DFT results

Compound & Space group & Case & measured & Functional & Remark & Calculated band gap [eV] \\
\hline
W3RhAl4 & Cmmm & - & - & DFT (LDA) & - & 0.00 \\
Cs2HgGeSe4 & I-42m & - & - & DFT-PBEsol & - & 1.49 \\
SrTe & F-43m & - & SrTe (Fm-3m): smallest direct gap 3.6 eV (optical spectroscopy) & DFT-HSE06 & - & 3.56 \\
MgLaCuGa & F-43m & - & - & rVV10 & - & 0.00 \\
Ti2AgAl3 & Cmmm & biaxial ε_∥ = +1.5%, (010) plane & - & HSE12 & - & 0.00 \\
FeIr7 & Fm-3m & - & - & optB86b-vdW & not the ground state & 0.00 \\
TeO2 & Pmc2_1 & - & TeO2 (α, P41212): optical gap 3.75 eV & v2-sregTM & - & 3.50 \\
Ba2TlTaO6 & Fm-3m & - & - & LC-ωPBE & - & 9.46 \\